Simulation summary

r²SCAN gives silver gallate in I-42d, no. 122 (-1.2% axial strain in the [110] direction) a volume of 13.5 Å³/atom. When unstrained AgGaO2 (Pna21) is measured, the volume is 13.59 Å³/atom (293 K, diffraction). PET-MAD-S 1.6+D3(BJ) (machine-learned potential) gives C3BrN in P21/m a volume of 19.0 Å³/atom. r²SCAN gives Ba2CaNbO6 in C2/m, no. 12 (-3% axial strain in the [100] direction) a volume of 15.2 Å³/atom. LDA predicts that Cu2Al2S3Te in C2, no. 5 has a volume of 19.6 Å³/atom. r²SCAN gives LaLuS3 in Cmcm a volume of 23.6 Å³/atom. optB88-vdW predicts that TiNbV2N4 in P3m1, no. 156 has a volume of 11.1 Å³/atom. PET-OMAD-S (machine-learned potential) gives rock-salt strontia in Fm-3m, no. 225 (+1% axial strain in the [110] direction) a volume of 16.9 Å³/atom. In experiments on unstrained SrO (Fm-3m), the volume is 17.01 Å³/atom (diffraction). GFN1-xTB (tight binding) gives Ga5P2As2Sb in R3m, no. 160 a volume of 24.3 Å³/atom. vdW-DF3-opt2 predicts that titanium(IV) sulfide in P42/mnm, no. 136 (at p = 6 GPa) has a volume of 18.2 Å³/atom. In experiments on TiS2 (C2/m) at ambient pressure, the volume is 39.12 Å³/atom (diffraction). AM05 predicts that wurtzite aluminium phosphide (under biaxial strain of -1.6% in the (0001) plane) has a volume of 20.0 Å³/atom. PBEsol predicts that VTiGe4 in C2/m, no. 12 has a volume of 15.0 Å³/atom. r2SCAN+rVV10 predicts that SrPtZn in P4/nmm, no. 129 has a volume of 22.4 Å³/atom.